Calculated properties

GaGe (P6_3mc) was studied in PET-MAD-S 1.6 (machine-learned potential), where its ΔEf equals 0.18 eV atom⁻¹.
Within vdW-DF-cx, Cl6ScV (P-31m) is found to have a ΔEf of -1.93 eV atom⁻¹.
Hf3S4Se2 (P3m1) was studied in PBE+D3(BJ), where its ΔEf equals -1.58 eV atom⁻¹.
PdPtSi2 (P2_1/m) was studied in PET-OMat-S (machine-learned potential), where its ΔEf equals -0.61 eV atom⁻¹.
ordered TiGa0.25Al0.75 (Pmmm) was studied in r2SCAN meta-GGA (remark: doubtful: it includes the strain energy of another functional's geometry), where its ΔEf equals -0.47 eV atom⁻¹.
Within DFT (PBE), B2Fe3Pt (Fmm2) (remark: doubtful: it includes the strain energy of another functional's geometry) is found to have a ΔEf of -0.18 eV atom⁻¹.
Within DFT (PBE), Cr4Ir7Si6 (Im-3m) is found to have a ΔEf of -0.41 eV atom⁻¹.
Within r2SCAN meta-GGA, ZrHfSe4 (P4/mmm) (remark: doubtful: it includes the strain energy of another functional's geometry) is found to have a ΔEf of -1.16 eV atom⁻¹.
Within DFT (PBE), RuCoAl2 (Fm-3m) is found to have a ΔEf of -0.64 eV atom⁻¹.
Within DFT (PBE), KLaO6Zr2 (Pmm2) is found to have a ΔEf of -3.19 eV atom⁻¹.
Ag3Se2 (P-42_1m) was studied in r2SCAN meta-GGA, where its ΔEf equals -0.07 eV atom⁻¹.
In experiments on TiCo2Al (Fm-3m), the formation enthalpy is -220 kJ/mol (powder, 298 K, high-temperature direct synthesis calorimetry). TiCo2Al (P4/mmm) was studied in DFT (PBE) (remark: doubtful: it includes the strain energy of another functional's geometry), where its ΔEf equals -0.49 eV atom⁻¹.
Experimentally, BiF3 (Pnma) has a formation enthalpy of -899.6 kJ/mol, or -2.331 eV/atom (solution calorimetry). Within DFT (PBEsol), BiF3 (Pnma) is found to have a ΔEf of -2.42 eV atom⁻¹.
Within SevenNet-0 (machine-learned potential), N3NbRu2 (P-3m1) (remark: doubtful: it relaxed to a cell whose proportions differ from the given one's by over 8%) is found to have a ΔEf of 0.04 eV atom⁻¹.
ordered W0.5Mo0.5Te2 (Cc) was studied in r2SCAN+rVV10 (remark: doubtful: it includes the strain energy of another functional's geometry), where its ΔEf equals -0.18 eV atom⁻¹.
Within DFT (PBE), PbSe6SnTi2 (P4/mmm) is found to have a ΔEf of -0.54 eV atom⁻¹.
In the lab, BN (P63/mmc) shows a formation enthalpy of -254.4 kJ/mol (hexagonal, 298 K). Within DFT (PBEsol), h-BN (P63/mmc) (remark: doubtful: it includes the strain energy of another functional's geometry) is found to have a ΔEf of -1.32 eV atom⁻¹.
Within SevenNet-l3i5 (machine-learned potential), O6Pb2SnZr (P4/mmm) is found to have a ΔEf of -1.88 eV atom⁻¹.
ordered Sc0.5In0.5N (Cmmm) was studied in DFT (PBE) (remark: doubtful: it includes the strain energy of another functional's geometry), where its ΔEf equals -0.74 eV atom⁻¹.
Within DFT (PBE), MoN2Ti (R-3m) is found to have a ΔEf of -1.19 eV atom⁻¹.
Within DFT (PBE), Li2TaNbO6 (R3) (remark: doubtful: it includes the strain energy of another functional's geometry) is found to have a ΔEf of -2.63 eV atom⁻¹.
CdHgMgSe3 (P3m1) was studied in PET-OMat-S (machine-learned potential), where its ΔEf equals -0.68 eV atom⁻¹.
Within r2SCAN meta-GGA, Hf2O6PbSr (I4mm) (remark: doubtful: it includes the strain energy of another functional's geometry) is found to have a ΔEf of -3.29 eV atom⁻¹.
Al3B5N4As4 (Cm) was studied in r2SCAN meta-GGA (remark: doubtful: it includes the strain energy of another functional's geometry), where its ΔEf equals -0.30 eV atom⁻¹.
Within RPBE, HfO6Pb2Sn (P4mm) (remark: doubtful: it includes the strain energy of another functional's geometry) is found to have a ΔEf of -1.78 eV atom⁻¹.
Cd5MgS3Se3 (P3m1) was studied in PBE+rVV10L (remark: doubtful: it includes the strain energy of another functional's geometry), where its ΔEf equals -0.72 eV atom⁻¹.
Within r2SCAN+rVV10, MoTiSTe3 (P3m1) (remark: doubtful: it includes the strain energy of another functional's geometry) is found to have a ΔEf of -0.68 eV atom⁻¹.
Experimentally, SnO (P4/nmm) has a formation enthalpy of -280.7 kJ/mol (298 K). Within rev-vdW-DF2, SnO (Cmc21) is found to have a ΔEf of -1.33 eV atom⁻¹.
As measured, Sb2Te3 (R-3m) has a formation enthalpy of -56.5 kJ/mol (rhombohedral, 298 K). Within SevenNet-l3i5+D3(BJ) (machine-learned potential), antimony tritelluride (R-3m) is found to have a ΔEf of -0.14 eV atom⁻¹.
RuNiSi2 (P21) was studied in r2SCAN meta-GGA (remark: doubtful: it includes the strain energy of another functional's geometry), where its ΔEf equals -0.58 eV atom⁻¹.
Within PET-OMAD-S (machine-learned potential), ordered Sn0.4Si0.6 (Imm2) is found to have a ΔEf of 0.13 eV atom⁻¹.
Pb2SiGe3 (P3m1) was studied in DFT (PBE), where its ΔEf equals 0.26 eV atom⁻¹.